Calculated properties

As2Cd2O7, (110)-oriented film, t ≈ 11 Å, outermost O atoms replaced with S / PBEsol / calculated bandgap energy: 1.87 eV
BiNaS2 [No. 166] / HSE06@PBE / calculated bandgap energy: 2.13 eV; vs lab value: BiNaS2 (alloy, Fm-3m): band gap = 1.4 eV (nanostructure, optical absorption)